DFT results

According to r2SCAN, trigonal GeSn4C [P3m1] has a density ρ of 5.841 g/cm³, an average nearest-neighbour interatomic distance of 2.427 Å, a lattice constant a of 4.175 Å, a c-axis lattice parameter of 10.54 Å and a mean distance d_avg of the 4 nearest atoms from the Sn site of 2.688 Å.

According to Stillinger-Weber (force field), orthorhombic CdZnSSe [Pmm2] (biaxial ε∥ = +1.6%, (001) plane) has a volume per atom of 24 Å³/atom.

At the PBE+D3(BJ) level, CaZrO2I2 [P4mm] shows an electron band mass of 0.79 mₑ.

At the PBE level, tetragonal FeCo7 [P4/mmm] shows a mean density of states in a window of roughly ±0.2 eV centred on EF of 1.069 states/eV per atom, an electron spin polarization in an energy window around EF of -65.02 % and a largest on-site spin moment of 2.572 μB.

According to PBEsol, thiogallate-type cadmium thioaluminate (biaxial ε∥ = +2.4%, (110) plane) (remark: doubtful) has a directionally averaged hole effective mass (harmonic mean) of 1.439 mₑ.

According to PBEsol, orthorhombic CsRbIn2BrCl5 [Imm2] (constrained to the CsRbAl2BrCl5 lattice) has an average nearest-neighbour interatomic distance of 2.772 Å and a mean distance d_avg of the 6 nearest atoms from the In site of 2.604 Å.

At the MACE-MPA-0 (machine-learned potential) level, rhombohedral TaNb2MoCo8 [R3m] (biaxial ε∥ = -2%, (0001) plane) shows a volume per atom of 12 Å³/atom.

According to PBE, rhombohedral Nb3N2 [R-3m] (+3% (0001) biaxial strain, out-of-plane dimension fixed) has a computed energy band gap of 0.0 eV.

At the LDA level, cubic SnSi7 [P-43m] shows a bulk modulus B of 88 GPa.

At the PBE level, a sheet of AlOCl shows a VBM depth below vacuum of 7.9 eV.

According to r2SCAN, zinc-blende SiGe [F-43m] (-0.5% biaxial strain in the (001) plane) has a strain energy of 0.553 meV per atom and an avg. in-plane stress (+ = tension) of -0.840 GPa.

At the PET-OMat-S (machine-learned potential) level, Sb2TiScO6 [Pmm2] shows a volume per atom of 14 Å³/atom.

At the PET-OMAD-S (machine-learned potential) level, monoclinic Ge7C [C2/m] (biaxial ε∥ = +0.75%, (001) plane) shows a volume per atom of 20 Å³/atom.

At the PBEsol level, monoclinic ZnCdIn4Se8 [C2] shows a volume per atom of 27 Å³/atom.

At the EAM (force field) level, cubic Mo3Pd [Pm-3m] (constrained to the Mo3Ni lattice) shows a lowest zone-centre optic mode frequency (negative when imaginary) of 132.4 1/cm.

According to PW91, cubic Mg3ZnO4 [Pm-3m] (remark: doubtful: it includes the strain energy of another functional's geometry) has an E_form of -2.5 eV/atom.

At the AM05 level, AuCu3-type ScIn3 [Pm-3m] shows a bulk modulus B of 64 GPa.

According to LDA, V3ReS4Se4 [P-6m2] has a magnetic moment of 0.2 μB/atom.

At the PBE level, tetragonal WSeO6 [P4/mmm] shows a density ρ of 5.521 g/cm³, an average nearest-neighbour interatomic distance of 1.878 Å, a lattice constant a of 3.794 Å, a c-axis lattice parameter of 7.499 Å and a mean distance d_avg of the 6 nearest atoms from the Se site of 1.880 Å.

At the PBEsol level, δ′-niobium mononitride [P63/mmc] shows a density ρ of 8.362 g/cm³, an average nearest-neighbour interatomic distance of 2.219 Å, a lattice constant a of 2.905 Å, a c-axis lattice parameter of 5.811 Å and a mean distance d_avg of the 6 nearest atoms from the Nb site of 2.219 Å. Experiment gives NbN (P63/mmc) a = 2.97, c = 5.55 Å (δ'). Experiment gives NbN (fcc, Fm-3m) a density of 8.47 g/cm³.

According to PBEsol, rhombohedral Si3C [R3m] (-3% uniaxial deformation along [0001]) (remark: doubtful: the k-mesh, or the interpolation on it, may be too coarse) has a lattice constant a of 3.364 Å, a density ρ of 2.794 g/cm³, an average nearest-neighbour interatomic distance of 2.008 Å, a minimum first-shell coordination distance d_min of C of 1.894 Å and a maximum first-shell bond length around carbon of 2.012 Å.

According to r2SCAN, monoclinic SnSi4Ge11 [Pm] has a lattice constant a of 6.918 Å, a lattice parameter b of 4.002 Å, a c-axis lattice parameter of 13.14 Å, a density ρ of 4.702 g/cm³, an average nearest-neighbour interatomic distance of 2.418 Å and a β angle of the conventional unit cell of 90.08 °.

At the Tersoff (force field) level, rhombohedral GeSi9 [R3m] (-1.6% uniaxial deformation along [0001]) shows a strain energy of 2.675 meV per atom and a σ_uniaxial (tensile > 0) of -2.663 GPa.

According to PBEsol, a sheet of RuOCl2 has a mean density of states in a window of roughly ±0.2 eV centred on EF of 0.255 states/eV per atom.

According to LDA+SOC, WMoS4 [P-6m2] (+1% biaxial strain in the (0001) plane) has a computed energy band gap of 0.7 eV. In experiments on unstrained WMoS4 (alloy, P63/mmc), the band gap is 1.4 eV (photoluminescence at ambient conditions).

According to PBE, trigonal Co5Cu [P-3m1] (biaxial ε∥ = +1.6%, (0001) plane) has a mean density of states in a window of roughly ±0.2 eV centred on EF of 1.083 states/eV per atom, an electron spin polarization in an energy window around EF of -70.62 %, a largest on-site spin moment of 1.681 μB and an avg. in-plane stress (+ = tension) of 6.120 GPa.

At the LAK level, a freestanding sheet of B2PN (+1.6% uniaxial strain along the shortest lattice vector) (remark: doubtful: the differences between the cells may be largely numerical noise or rounding) shows an electron band mass of 0.60 mₑ.

At the PBE level, a freestanding sheet of cobalt dichloride (CoCl2) (isotropic in-plane strain of +3.6%) shows a lowest zone-centre optic mode frequency (negative when imaginary) of 145.5 1/cm.

At the SevenNet-0+D3(BJ) (machine-learned potential) level, hexagonal SnSiO4 [P-6m2] shows a volume per atom of 23 Å³/atom.

According to PBE, 8H-silicon carbide [P63mc] (biaxial ε∥ = -0.8%, (0001) plane) has a volume per atom of 10 Å³/atom. Experimentally, unstrained SiC (8-layer polytype, P63mc) has a volume of 10.34 Å³/atom (diffraction).

According to rSCAN, tetragonal TiNiCoAl [P4mm] (constrained to the TiRhCoAl lattice) has a computed energy band gap of 0.0 eV.

At the PET-OMat-S (machine-learned potential) level, orthorhombic Ti3Sn (+1% uniaxial deformation along [010]) shows a strain energy of 0.507 meV per atom and a σ_uniaxial (tensile > 0) of 0.921 GPa.